Calculated properties

| Crystal | Space group | Case | Method | Remark | Result | experiment |
|---|---|---|---|---|---|---|
| Y2Cu2O5 | C2/m | - | PBEsol | without LO-TO splitting | maximum zone-center phonon frequency (no LO-TO splitting) 641 cm⁻¹ | - |
| W5MoAl2 | P-4m2 | - | BEEF-vdW | - | near-Fermi-level density of states (DOS, window half-width ≈ 0.4 eV) 0.416 states/eV per atom | - |
| ScZr2Co | Pnma | - | MACE-MPA-0 (machine-learned potential) | without LO-TO splitting | maximum zone-center phonon frequency (no LO-TO splitting) 218 cm⁻¹ | - |
| K4Ta3NbO12 | Im-3m | W substituting for Ta, 1 in 6 | HSE06 | doubtful | cell spin magnetic moment 0.500 μB; largest atomic spin magnetic moment 0.177 μB | - |
| Pb2CdSnTe4 | P4mm | - | r2SCAN | - | near-Fermi-level density of states (DOS, window half-width ≈ 0.4 eV) 0.101 states/eV per atom | - |
| IrPd5(11-20) surface | P-6m2 | d_slab = 6.8 Å | PET-MAD-S 1.6 (machine-learned potential) | - | surface energy σ 1.87 J/m^2 | - |
| Hf5TiSi4 | P4/m | - | LDA | doubtful: it includes the strain energy of another functional's geometry | ΔH_mix relative to Hf3Si2 (P4/mbm) and Ti3Si2 (P4/mbm) 4.843 meV/atom | - |
| BaCu3InS4 | Ama2 | Cd substituting for In, 1-in-4 replacement | PET-MAD-S 1.6 (machine-learned potential) | - | energy of substitution 0.12 eV | - |
| Ta3Nb3As2P4 | Imm2 | neutral Nb-on-Ta antisite (next to 6 P), 48-atom cell | HSE06 | - | near-Fermi-level density of states (DOS, window half-width ≈ 0.4 eV) 0.133 states/eV per atom | - |
| KInSe(110) surface | Cmcm | d_slab = 11.8 Å | TASK | - | ionization potential (IP) 3.81 eV | - |
| RbBr | R3m | - | r2SCAN | - | elastic stiffness constant C44 9.36 GPa; polycrystalline Poisson's ratio ν (Hill average) 0.297; polycrystalline longitudinal sound velocity 2.600 km/s; isotropic aggregate VS 1.397 km/s; Debye temperature from elastic constants 134.1 K | RbBr (Fm-3m): longitudinal speed of sound 2.591 km/s (isotropic speed), transverse speed of sound 1.4 km/s (at 298 K); RbBr (NaCl structure, Fm-3m): Poisson's ratio 0.298 (polycrystal, 298 K, Voigt-Reuss-Hill average of single-crystal constants, from single-crystal elastic constants), Debye temperature 136.3 K (0 K, from elastic constants, low-temperature limit) |
| Pt4NiCu5 | C2/m | (100) surface, 13.0 Å film | PBEsol | - | vacuum work function 5.04 eV | - |
| Fe4Pt3Pd2(100) surface | C2/m | d_slab = 8.0 Å | r2SCAN+rVV10 | - | vacuum work function 4.58 eV | - |
| LiFeO3(100) surface | Pnna | d_slab = 7.1 Å | PBEsol | not the ground state | net magnetic moment μ 0.47 μB/atom | - |
| Sr6Te3S2Se | C2 | - | BEEF-vdW | doubtful | electron band mass 0.40 m0 | - |
| ZrMo3S7Te | P3m1 | - | vdW-DF2 | - | near-Fermi-level density of states (DOS, window half-width ≈ 0.4 eV) 0.196 states/eV per atom | - |
| Hf2WTiO8(001) surface | Immm | d_slab = 10.1 Å | r2SCAN | doubtful | surface energy σ 0.97 J/m^2 | - |
| Pt2In3 | P-3m1 | As substituting for Pt, 1-in-12 replacement | r2SCAN+SOC | doubtful | energy of substitution 2.09 eV | - |
| MgV4S8(001) surface | F-43m | d_slab = 9.7 Å | HISS | doubtful: the cells may be in different spin or electronic states, so their differences needn't come from the stated change | calculated bandgap 1.52 eV | - |
| YZrZn2(110) surface | P4/mmm | d_slab = 4.8 Å | r2SCAN+SOC | - | vacuum work function 3.66 eV | - |
| MgCd2SSe2 | P3m1 | (11-20) surface, 7.8 Å film | PBEsol | - | CBM depth below vacuum 4.18 eV | - |
| Ti3Ru3IrPt2Sn3 | Imm2 | - | r2SCAN | - | compression modulus 214 GPa | - |
| Pt2Pd8Sn(001) surface | C2/m | d_slab = 17.8 Å | r2SCAN-L | - | vacuum work function 4.84 eV | - |
| Mg2SeI2 | - | nanosheet | PBEsol | - | CBM depth below vacuum 3.54 eV | - |
| Ge7SSe5Te | Cm | neutral H at an interstitial site, 42-atom supercell, referenced to the pure elements | MACE-MPA-0 (machine-learned potential) | - | defect formation enthalpy ΔHf 0.46 eV | - |
| rubidium silicofluoride (Rb2SiF6) | Fm-3m | - | PBEsol | - | mean atomic volume 16.5 Å³ per atom | - |
| iridium monoboride (IrB) | P63/mmc | neutral H at an interstitial site, in the iridium-rich limit, using a cell of 32 atoms | PBEsol | - | defect formation enthalpy ΔHf 1.75 eV | - |
| Cu2SiSe3 | Imm2 | As substituting for Se (next to 3 Cu and 1 Si), 1-in-15 replacement | SOGGA | - | energy of substitution 0.98 eV | - |
| Ruddlesden-Popper Sr3Fe2O7 | - | C substituting for O (site 1 of 3), 1-in-28 replacement | HSE06 | - | cell spin magnetic moment 30 μB; largest atomic spin magnetic moment 3.726 μB | - |
| Sr5Mg4Zn(101) surface | P4/mmm | d_slab = 8.0 Å | BEEF-vdW | - | calculated bandgap 0.00 eV | - |
| Ag4In | I4/m | Li substituting for Ag, x_Li = 25% | r2SCAN | - | a-axis lattice constant 6.572 Å; cell parameter along the c axis 4.074 Å; mean distance between the dopant and its 12 nearest neighbours 2.913 Å; relative change in volume per atom -3.062 % | - |
| In2GaAl2As5(100) surface | C2 | d_slab = 9.2 Å | r2SCAN | - | surface energy σ 0.99 J/m^2 | - |